Measurements on Ca2SiO4 (P21/c) find a = 5.48 Å (X-ray diffraction by Midgley, on the paper's own axes). Measurements on unstrained Ca2SiO4 (β (larnite), P21/c) find a density of 3.31 g/cm³ (X-ray density). DFT-PBEsol predicts that Ca2SiO4 [P21/c] (-3% uniaxial strain along [100]) has a unit-cell edge length a of 5.540 angstrom, a b of 8.283 angstrom, a c of 9.155 angstrom, a mass per unit volume of 3.082 g/cc, an average nearest-neighbor distance ⟨dNN⟩ of 1.822 angstrom and a shortest bond length from Ca to its first coordination sphere of 2.280 angstrom. DFT-PBEsol predicts that hexagonal Ni4YB [P6/mmm] (+1.5% uniaxial strain along [11-20]) has a unit-cell edge length a of 4.919 angstrom, a c of 6.841 angstrom, a mass per unit volume of 7.677 g/cc, an average nearest-neighbor distance ⟨dNN⟩ of 2.222 angstrom, a shortest bond length from Y to its first coordination sphere of 2.819 angstrom and a largest Y–ligand distance in the first coordination shell of 3.420 angstrom. DFT-PBE predicts that Sc2Mn2Os3B4 [Pbam] has a unit-cell edge length a of 8.394 angstrom, a b of 9.787 angstrom and a c of 2.992 angstrom. DFT-r2SCAN predicts that tetragonal ZnPtSeTe [P4/mmm] (-2.4% uniaxial strain along [110]) has a unit-cell edge length a of 3.833 angstrom, a c of 5.463 angstrom, a mass per unit volume of 9.666 g/cc, an average nearest-neighbor distance ⟨dNN⟩ of 2.667 angstrom, a shortest bond length from Zn to its first coordination sphere of 2.667 angstrom and a largest Zn–ligand distance in the first coordination shell of 2.753 angstrom. PBE+D3(BJ) gives Cd2Au2O5 [P-3m1] a unit-cell edge length a of 3.419 angstrom, a c of 11.54 angstrom, a mass per unit volume of 9.932 g/cc and an average nearest-neighbor distance ⟨dNN⟩ of 2.257 angstrom. rev-vdW-DF2 gives orthorhombic PdSeS [Pca2_1] (-3% uniaxial strain along [010]) a unit-cell edge length a of 5.722 angstrom, a b of 7.163 angstrom, a c of 5.797 angstrom, a mass per unit volume of 6.079 g/cc, an average nearest-neighbor distance ⟨dNN⟩ of 2.302 angstrom and a shortest bond length from Pd to its first coordination sphere of 2.368 angstrom. DFT-PBEsol gives orthorhombic MoW2O9 [Cmmm] (+2.4% biaxial strain in the (001) plane) a unit-cell edge length a of 7.585 angstrom, a b of 13.10 angstrom, a c of 3.792 angstrom, a mass per unit volume of 5.354 g/cc, an average nearest-neighbor distance ⟨dNN⟩ of 1.917 angstrom and a shortest bond length from Mo to its first coordination sphere of 1.896 angstrom. DFT-PBEsol predicts that orthorhombic SiSn [Pmm2] has a unit-cell edge length a of 4.183 angstrom, a b of 4.256 angstrom, a c of 18.02 angstrom, a mass per unit volume of 4.560 g/cc, an average nearest-neighbor distance ⟨dNN⟩ of 2.549 angstrom and a minimum nearest-neighbour distance for Sn of 2.584 angstrom.